Simulation summary

crystal & space group & system & measured & method & remark & computed minimum direct band gap [eV] \\
\hline
Ga2AlLi3S6 & C2, monoclinic & nanosheet, 2 layers thick & - & HSE06@PBE & - & 3.406 \\
CsRbGeF6 & F-43m & - & - & LDA & - & 5.734 \\
rutile ZnF2 & P42/mnm, tetragonal & - & band gap 7.0 eV & PBE0@PBE & - & 6.986 \\
AgYTe2 & P-421m, tetragonal & - & - & PBE & - & 0.908 \\
ZnCdMg2O4 & P3m1, trigonal & - & - & HSE06 & - & 2.443 \\
LuKF4 & R-3m, rhombohedral & (11-20) surface, film 7.8 angstroms in thickness & - & PBEsol & doubtful & 5.791 \\
InSbSeTe2 & R3m, rhombohedral & nanosheet, 2 layers thick & - & LAK & - & 0.496 \\
Bi2Te2S & R-3m, rhombohedral & nanosheet, 2 layers thick & bulk Bi2Te2S (R-3m): band gap 0.22 eV (polycrystal, from the Seebeck coefficient against temperature) & HSE06@PBE & - & 0.919 \\
AlGaAs2 & P3m1, trigonal & (11-20) surface, film 10.0 angstroms in thickness & - & HSEsol & - & 2.254 \\
Al3AsSb2 & Imm2, orthorhombic & (010) surface, film 6.4 angstroms in thickness & - & PBE+D3 & - & 0.342 \\
InScN2 & P4/mmm, tetragonal & (110) surface, film 4.6 angstroms in thickness & - & HSE06 & - & 1.337 \\
MgO & Fm-3m, cubic & (001) surface, film 4.3 angstroms in thickness & bulk MgO (Fm-3m): band gap 7.8 eV & HSE06@PBE & - & 4.827 \\
wurtzite CdO & - & (10-10) surface, film 15.5 angstroms in thickness & bulk CdO (rocksalt, Fm-3m): smallest direct gap 2.3 eV (optical band gap) & HSE06 & - & 1.166 \\
InGaO3 & R-3 & (0001) surface, 9.4 Å film & bulk InGaO3 (β-Ga2O3 type, C2/m): band gap 3.3 eV (approximate) & LDA & - & 1.813 \\
GeSiO4 & P21, monoclinic & - & - & PBE0@PBE & - & 7.182 \\
GaIn2P2As & Imm2, orthorhombic & (100) surface, film 8.2 angstroms in thickness & - & PBE0@PBE & - & 2.560 \\